Computed values

CdLa₄OS₆ (space group No. 186) was studied in r²SCAN, where its calculated minimum direct energy gap equals 2.829 eV.

AsSbSe₂Te (space group No. 160) was studied in HSE06, where its calculated minimum direct energy gap equals 0.549 eV.

Within HSE06, rutile GeO2 (space group P42/mnm) is found to have a calculated minimum direct energy gap of 3.080 eV. In experiments on it, the band gap is 4.68 eV (rutile).

MgZn3O4 (space group Amm2) (-2.4% uniaxial strain along [010]) was studied in PBEsol, where its calculated minimum direct energy gap equals 1.101 eV. Experimentally, Mg0.25Zn0.75O (alloy, wurtzite, P63mc) has a band gap of 3.8 eV (film, 300 K, optical absorption).

Within PBEsol, h-BN ((0001) plane strained biaxially by -1%) is found to have a calculated minimum direct energy gap of 3.557 eV. Measurements on BN (hexagonal (layered), P63/mmc) find a smallest direct gap of 6.42 eV (film, 300 K, photocurrent excitation spectroscopy).

Within PBEsol, AlTaO4 (space group Pbcn) (+1% biaxial strain in the (010) plane) is found to have a calculated minimum direct energy gap of 3.382 eV.

Within PBE0, Sc3InGaN5 (space group I4mm) is found to have a calculated minimum direct energy gap of 2.296 eV.

Within PBEsol, LiSbTi2S6 (space group R3) (+1.5% uniaxial strain along [0001]) is found to have a calculated minimum direct energy gap of 0.745 eV.

Within GLLB-SC, AsGa₃P₂ (space group No. 115) is found to have a calculated minimum direct energy gap of 2.223 eV.

Within HSE06@PBE, LiNaS₂Zn (space group No. 119) is found to have a calculated minimum direct energy gap of 3.207 eV. Experiment gives LiNaS2Zn (alloy, P-3m1) a band gap of 3.41 eV (UV-Vis transmission).

Within LDA+U, BiN₄O₄Ta₃ (space group No. 8) is found to have a calculated minimum direct energy gap of 1.075 eV.

cubic perovskite CsF₃Mg (cell parameters taken from RbMgF₃) was studied in GW (G₀W₀@LDA), where its calculated minimum direct energy gap equals 10.98 eV.